Simulation summary

| compound | symmetry | system | experiment | method | remark | E_vac − E_VBM [eV] |
|---|---|---|---|---|---|---|
| beta-TaNO | - | (001) face, slab thickness = 7.7 Å | - | GGA-PBE | - | 6.8 |
| ordered Sb₂Se₁.₅Te₁.₅ | Pmn2₁ | sheet, 1 layer thick | - | LDA | - | 4.7 |
| TiSSe | - | sheet | - | GGA-PBEsol | doubtful | 6.2 |
| ordered Sn₀.₅Ge₀.₂₅Si₀.₂₅ | R3m | (112̄0) face, 6.4 Å thick hydrogen-passivated film | - | GGA-PBEsol | - | 4.6 |
| zinc-blende carborundum | - | (110) face, 6.2 Å thick hydrogen-passivated film | - | LDA | - | 5.1 |
| GeBiScTe4 | - | neutral Sc vacancy in a sheet, 28-atom cell | - | HSE | doubtful: the cell, or its vacuum, may be too small for this result | 5.7 |
| hafnium dioxide | C2/m | (100) face, slab thickness = 12.6 Å | - | GGA-PBE | - | 5.6 |
| beta-Ag2Te | P21/c | (010) surface, 4.5 Å film | - | GGA-PBE | - | 4.3 |
| LaCuO₂ | - | (11-20) film, film thickness ~8 Å | - | HSEsol | - | 4.9 |
| SrCaPCl | P4/mmm | (110) face, slab thickness = 6.1 Å | - | PBEsol+D3(BJ) | - | 3.6 |
| InGaAsSb | R3m | (112̄0) face, slab thickness = 8.6 Å | - | GGA-PBEsol | - | 4.8 |
| 2H-molybdenum(IV) telluride | P6₃/mmc | sheet, 1 layer thick | MoTe2 (P63/mmc): ionisation energy = 4.9 eV ((0001) face, photoemission) | GGA-PBE | - | 4.9 |
| ordered Ga₀.₇₅Al₀.₂₅N | Cm | (010) face, slab thickness = 6.4 Å | - | GGA-PBE | - | 5.9 |
| CdZrCSe | P3m1 | (112̄0) face, slab thickness = 4.0 Å | - | LDA | - | 4.2 |
| In₂PBr | Pmn2₁ | (100) face, slab thickness = 8.3 Å | - | HSE06@PBE | - | 5.2 |
| tungsten(IV) sulfide | P6₃/mmc | sheet, 1 layer thick | WS2 (R3m): ionisation energy = 5.74 eV (film, 1 layer) | optB88-vdW | - | 5.9 |
| GaAlO₃ | R3c | (112̄0) face, slab thickness = 9.8 Å | - | GGA-PBEsol | - | 7.1 |
| ordered Hf₀.₂₅Zr₀.₇₅Se₂ | P3̄m1 | sheet, 1 layer thick | - | PBE+D3(BJ) | - | 5.5 |
| ordered Sn₀.₅Ge₀.₅O₂ | Cmmm | (100) face, slab thickness = 6.5 Å | - | PBE+D3(BJ) | - | 8.0 |
| elpasolite (dipotassium sodium aluminum hexafluoride) | - | (110) face, slab thickness = 11.5 Å | - | HSE06@PBE | - | 9.3 |
| wurtzite indium monoarsenide | - | (101̄0) face, slab thickness = 7.4 Å | InAs (F-43m): ionisation energy = 5.31 eV (photothreshold) | GGA-PBEsol | - | 4.9 |
| zinc-blende Si₀.₅Ge₀.₅ | - | (110) face, 5.9 Å thick hydrogen-passivated film | - | r²SCAN | - | 4.9 |
| SnSiGe2 | R3m | (11-20) surface, 6.2 Å film, hydrogen-capped | - | PBE+D3(BJ) | - | 4.6 |
| GeSiN₂O | P2₁ | (100) face, slab thickness = 14.4 Å | - | PBE+D3(BJ) | - | 6.8 |